Computed values

[r2SCAN's bands fitted to HSE06's (with spin-orbit coupling)] CdZnGe2O6 (space group R3, rhombohedral), temperature: 300, bands: hse06, carriers: electrons, doping: 19: band gap of the bands used, in HSE06 with spin-orbit coupling = 3.19 eV
[r2SCAN] Cu2GeTe2S(100) surface (space group Imm2, orthorhombic): surface energy = 0.3 J/m2
[Boltzmann transport at a constant relaxation time (r2SCAN's bands fitted to HSE06's, with spin-orbit coupling)] BiGeTe3 (space group R-3), temperature: 900, bands: hse06: Seebeck coefficient without doping at 900 K = -131 μV/K
[r2SCAN] lithium barium gallium phosphide LiBaGaP2 (space group I-4m2, tetragonal), (103) face (remark: may be polar): surface energy = 0.6 J/m2
[r2SCANh] potassium niobium oxide KNbO3 (space group R-3, rhombohedral) (remark: without LO-TO splitting): highest zone-center phonon = 802 cm-1 [experimental value: KNbO3 (orthorhombic perovskite, Amm2): highest zone-centre phonon 600 cm⁻¹ (ceramic, 300 K, Raman)]
[r2SCAN] TaW2O7F2 (space group C2, monoclinic): least plasma energy over polarisations = 3.23 eV, ratio of the second-greatest to the greatest of the three principal plasma energies = 1, share of sunlight that a flat surface absorbs = 61 %, transmittance of daylight through a film 200 nm thick = 39 %, plasmonic quality −ε1/ε2 at 555 nm = 0.00, reflectance at 555 nm = 6 %
[r2SCAN+rVV10] lithium gallium germanide LiGaGe6 (space group P61, hexagonal), (12-30) face: surface energy = 0.9 J/m2
[r2SCAN+U] platinum titanium oxide Pt2TiO6 (space group P321, trigonal): density = 9.35 g/cm³, energy above competing phases = 56 meV/atom
[r2SCAN] BaSrLa4Be2O10 (space group P21, monoclinic): density = 6.47 g/cm³, energy above competing phases = 31 meV/atom, cohesive energy = 6.45 eV/atom
[r2SCAN+U] stoppaniite (Be3Fe2Si6O18): largest atomic moment = 4.09 μB, magnetisation = 0.00 T, lead of parallel spins over the best other order = -4 meV per magnetic atom
[r2SCAN+rVV10] MgTeS3 (space group R3c, rhombohedral): lowest optical vibration at Γ = 94 cm⁻¹, highest vibration at Γ, with the longitudinal shift = 362 cm⁻¹, mean frequency of the polar vibrations = 153 cm⁻¹
[r2SCAN] Fe-Co compound Fe5Co3 (space group Im-3m, cubic), (211) face: surface energy = 2.9 J/m2
[r2SCAN] Ti10O13N3 (space group Cm): volume = 11 Å³/atom
[r2SCAN] Ag5Au5Ga2Al33N35(0001) surface (space group P3m1, trigonal): surface energy = 0.9 J/m2
[r2SCAN+U] Co2(TeO3)F2 (space group Pnma): volume = 13 Å³/atom [experimental value: volume 12.46 Å³/atom (293 K, diffraction)]
[r2SCAN] ScTi2 (space group P6/mmm): magnetic moment = 0.0 μB/atom